Simulation summary

LiTaOsSn (space group F-43m)
functional: r2SCAN meta-GGA
bulk modulus B: 186 GPa

MgCdZn₂S₄ (space group I4̄2m)
functional: DFT (PBEsol)
bulk modulus B: 68 GPa

InSc₃N₄ (space group R3m)
functional: PET-OMAD-S (machine-learned potential)
bulk modulus B: 140 GPa

RbLiHgTe₂ (space group I4̄m2), using the CsLiHgTe₂ cell parameters
functional: r2SCAN meta-GGA
bulk modulus B: 15 GPa

SiGe (space group I4̄)
functional: r2SCAN meta-GGA
bulk modulus B: 85 GPa

Ca₅Tl₄Sn (space group P4/mmm)
functional: MACE-MPA-0 (machine-learned potential)
bulk modulus B: 30 GPa

Cd6S3SeTe2 (space group Cm)
functional: PET-MAD-S 1.6 (machine-learned potential)
bulk modulus B: 48 GPa

InV₄Cu₃O₁₂ (space group Im3̄)
functional: r2SCAN meta-GGA
bulk modulus B: 239 GPa

BaPtTeO₆ (space group P312)
functional: MACE-MPA-0 (machine-learned potential)
bulk modulus B: 89 GPa

Zn₂Sn₂HgTe₅ (space group P1)
functional: PET-OMAD-S (machine-learned potential)
bulk modulus B: 25 GPa

Cs₂Rb₂Cu₂PAs (space group Pm)
functional: PET-OMat-S (machine-learned potential)
bulk modulus B: 16 GPa

Sc2CoPb (space group P4/mmm)
functional: DFT (PBEsol)
bulk modulus B: 76 GPa

ZrBi (space group P213)
functional: r2SCAN meta-GGA
bulk modulus B: 97 GPa

D022 TiAl₃
functional: HSE06 hybrid DFT
bulk modulus B: 115 GPa
measured: bulk modulus 97 GPa (ultrasonic pulse echo)

UPt₄Cu (space group F4̄3m)
functional: DFT (PBEsol)
bulk modulus B: 227 GPa

LaZn₂In (space group Fm3̄m)
functional: PET-OMat-S (machine-learned potential)
bulk modulus B: 56 GPa

As₂SeSBr₂ (space group Pm)
functional: PET-OMat-S+D3(BJ) (machine-learned potential)
bulk modulus B: 21 GPa

Ti₄MnCu₃ (space group P4/mmm)
functional: MACE-MPA-0 (machine-learned potential)
bulk modulus B: 124 GPa

Ti₅Ga₂C₃ (space group R3̄m)
functional: MACE-MPA-0 (machine-learned potential)
bulk modulus B: 157 GPa

ScSeTe (space group P1̄)
functional: SevenNet-l3i5 (machine-learned potential)
bulk modulus B: 34 GPa

Zn₂SnAs₃ (space group Cm)
functional: MACE-MPA-0 (machine-learned potential)
bulk modulus B: 53 GPa

MgP₂ (space group Cmce)
functional: DFT (PBEsol)
bulk modulus B: 67 GPa

Fe₂In (space group P3̄m1)
functional: PET-OMat-S (machine-learned potential)
bulk modulus B: 118 GPa

Na₂MgSnS₄ (space group I4̄2m)
functional: PET-MAD-S 1.6+D3(BJ) (machine-learned potential)
bulk modulus B: 36 GPa

Ag₄Ru₅ (space group I4/mmm)
functional: MACE-MPA-0 (machine-learned potential)
bulk modulus B: 152 GPa

SrPb₂Te₃ (space group P3̄m1)
functional: r2SCAN meta-GGA
bulk modulus B: 40 GPa

K₂LiBi (space group Cmcm)
functional: PET-MAD-S 1.6 (machine-learned potential)
bulk modulus B: 13 GPa

CoInAl₄ (space group Pm)
functional: MACE-MPA-0 (machine-learned potential)
bulk modulus B: 61 GPa

Fe₉Al₂Ge (space group P3̄m1)
functional: r2SCAN meta-GGA
bulk modulus B: 161 GPa

Lu₆O₆SeS₂ (space group P3̄1m)
functional: MACE-MPA-0 (machine-learned potential)
bulk modulus B: 123 GPa

Au₅In (space group P2/m)
functional: DFT (PBEsol)
bulk modulus B: 152 GPa

face-centered cubic Ti
functional: r2SCAN meta-GGA
bulk modulus B: 114 GPa
measured: Ti (α (hcp), P63/mmc): bulk modulus 108.4 GPa (293 K)